Computed values

rVV10 run on CuNb3O8 (space group P21/c) finished: heat of formation = -2.6 eV/atom
r2SCAN+D3 run on orthorhombic N₂SiZn (space group Pna2₁) finished: calculated band gap Eg = 4.0 eV
r2SCAN run on cubic O₃Sc₂ (space group Ia3̄) finished: heat of formation = -3.9 eV/atom [observed: formation enthalpy = -1905 kJ/mol]
PBEsol run on Mo₂S₃ (space group P2₁/m) finished: atomic volume = 16 Å³/atom [observed: volume = 16.48 Å³/atom (diffraction)]
optB88-vdW run on α-Sn (space group Fd3̄m) (remark: the same as without the splitting, since it has no polar mode) finished: highest Γ-point phonon frequency including LO-TO splitting = 173 cm-1 [observed: zone-centre LO phonon = 197 cm⁻¹ (α-Sn, diamond structure, degenerate with TO)]
HSE06+D3 run on LiAlO2 (space group P41212) finished: heat of formation = -2.9 eV/atom [observed: formation enthalpy = -1190 kJ/mol (298 K, Kubaschewski's thermochemical tables)]
r2SCANh run on S₃Zr (space group P2₁/m) finished: atomic volume = 22 Å³/atom
r2SCAN+D3 run on AuCu3-type Al₃U finished: site-resolved spin magnetic moment of U = 2.28 Bohr magnetons